Simulation summary

[r²SCAN] niobium(III) nitride (NbN) (P63mc, no. 186): lattice constant a = 3.176 Å, lattice constant c = 6.011 Å, density = 6.762 g/cm³, mean distance to the nearest neighbour = 1.973 Å [observed: NbN (fcc, Fm-3m): density 8.4 g/cm³ (298 K)]
[PBE+D3(BJ)] Bi2InSbTe6, 2D sheet, +1.5% biaxial strain in its plane (remark: doubtful): ionization potential = 5.32 eV
[GGA-PBE] HfZr4CN4 (R3m, no. 160), +3% biaxial strain in the (0001) plane: density of states within about 0.2 eV of the Fermi level = 0.311 states/eV per atom, energy relative to the unstrained cell = 30.32 meV/atom, mean in-plane stress, positive in tension = 13.06 GPa
[GGA-PBE] BaNCSCl (P21/m, no. 11), +3% uniaxial strain along [010] (remark: without LO-TO splitting): highest zone-center phonon frequency = 2077 cm⁻¹
[PBEsol+SOC] GaAl2 (P-3m1, no. 164), +3% uniaxial strain along [0001], other dimensions held: density of states within about 0.2 eV of the Fermi level = 0.390 states/eV per atom, mean Fermi velocity = 14.34 10⁵ m/s
[GGA-PBEsol] ilmenite-type manganese metastannate (R-3, no. 148): lattice constant a = 5.362 Å, lattice constant c = 14.39 Å, density = 6.163 g/cm³, mean distance to the nearest neighbour = 2.065 Å, shortest distance from Mn to its first shell of neighbours = 2.091 Å, longest distance from Mn to its first shell of neighbours = 2.302 Å [observed: a = 5.359, c = 14.505 Å (diffraction)]
[GGA-PBEsol] cubic perovskite CaMoO3 (Pm-3m, no. 221), at 12 GPa (remark: without LO-TO splitting): highest zone-center phonon frequency = 797 cm⁻¹
[MACE-MPA-0 (machine-learned potential)] germanium(IV) oxide (GeO2) (R32, no. 155): volume = 19.6 Å³ per atom [observed: GeO2 (P42/mnm): volume 9.20 Å³/atom (diffraction)]
[vdW-DF-cx] TiNbW2Co8 (P3m1), +2.25% biaxial strain in the (11-20) plane: density of states within about 0.4 eV of the Fermi level = 1.528 states/eV per atom, spin polarisation near the Fermi level = -2.80 %, largest spin moment on one atom = 0.329 μB
[PBE+rVV10L] stannite Cu2HgGeS4 (remark: doubtful: it includes the strain energy of another functional's geometry): formation energy = -0.33 eV per atom
[GGA-PBEsol] Ga2TeSe, 2D sheet (remark: doubtful): ionization potential = 5.40 eV
[r²SCAN] Sn2PbSi2 (R3m, no. 160): formation energy = 0.26 eV per atom
[GGA-PBE] InAlPAs (Pmm2, no. 25), at 2 GPa: lowest optical phonon at the zone centre (negative if imaginary) = 76.07 cm⁻¹
[GGA-PBE] NiFe (P-6m2, no. 187), +3% shear strain between [1-100] and [0001]: density of states within about 0.2 eV of the Fermi level = 0.891 states/eV per atom, mean Fermi velocity = 3.249 10⁵ m/s, spin polarisation near the Fermi level = -45.74 %, largest spin moment on one atom = 2.439 μB [observed: unstrained Fe0.5Ni0.5 (alloy, Fm-3m): ordered moment 2.6 μB (for Fe, neutron diffraction and magnetometry)]
[GGA-PBE] MgOsO3 (R-3, no. 148): formation energy = -1.51 eV per atom
[DFT-LDA] HfZrSe4, 2D sheet: ionization potential = 5.68 eV